Computed values

compound  symmetry  case  measured  functional  refractive index at λ = 589 nm from the Bethe–Salpeter equation
BeS  No. 136  -  -  HSE06+BSE  2.423
sinoite (Si$_{2}$N$_{2}$O)  -  -  refractive index 1.855 (at 589 nm, middle principal value)  HSE06+BSE  1.873
PbAsO$_{2}$I  No. 63  -  -  G0W0+BSE  2.653
GaAl$_{2}$N$_{3}$  No. 119  under 1.5 GPa  GaAl2N3 (alloy, P63mc): refractive index 2.176 (film, in the basal plane, prism coupling at 632.8 nm)  HSE06+BSE  2.324
RbNaLi$_{2}$Se$_{2}$  No. 99  with the lattice vectors of RbNaLi$_{2}$S$_{2}$  -  HSE06+BSE  2.382
MgGeN2  I-42d  -  -  HSE06+BSE  2.333
Rb3KI4  Cmmm  -3% biaxial strain in the (001) plane  -  HSE06+BSE  1.923
ScGaAl2N4  Cm  -  -  HSE06+BSE  2.429